First-principles data

formula & system & method & mean atomic volume [Å3/atom] & lab value \\
\hline
Cr3Si-type PtV3 & uniaxial [110] strain of -0.75% & hybrid DFT (HSE06) & 13.5 & unstrained PtV3 (Pm-3n): volume 13.89 Å³/atom (diffraction) \\